In the lab, Ga0.75Al0.25N (alloy, P63mc) shows a band gap of 3.95 eV (film, 106 nm, 300 K, spectroscopic ellipsometry). HSE06@PBE predicts that ordered Ga0.75Al0.25N in P-43m, No. 215 ((110) biaxial strain, ε = +3%) has a calculated minimum direct energy gap of 3.240 eV.
DFT (LDA) gives a 2D slab of GeSb2Te4 (GST124) (+1% in-plane uniaxial strain perpendicular to the shortest lattice vector) a calculated minimum direct energy gap of 0.482 eV.